Computed values

Calculations on KSbTe2 (space group R-3m) with PBEsol yield a lowest optical-branch frequency at the BZ center (negative for an imaginary mode) of 78.32 1/cm. Calculations on CsKNaLuF6 (space group I-4) with AM05 yield a calculated Eg of 5.9 eV. Calculations on PbBiVO5 (space group P-1) (at 2.5 GPa) with PBEsol yield a cell length b of 7.008 Å, a lattice parameter c of 7.120 Å, a theoretical density of 7.703 g/cc, a mean nearest-neighbour distance of 1.909 Å, a shortest O nearest-neighbour distance of 1.688 Å and a longest O bond length in the first coordination shell of 2.208 Å. In experiments on PbBiVO5 (P-1), a = 5.609, b = 7.111, c = 7.298 Å (298 K, X-ray and neutron diffraction, on the paper's own axes). With r2SCAN, we obtain for Sn3InO (space group Pm-3m) ((001) plane strained biaxially by -2%) (remark: without LO-TO splitting) a highest phonon wavenumber at q = 0 (without LO–TO splitting) of 87 1/cm.